DFT results

## zircon-type LuPO₄ in I4₁/amd
HSE results
bulk modulus B_0: 153 GPa
expt.: bulk modulus 169.3 GPa (Hill average of elastic constants measured by Brillouin scattering)

## zinc-blende GaAs
r²SCAN results
bulk modulus B_0: 72 GPa
expt.: bulk modulus 75.5 GPa (zincblende, 300 K)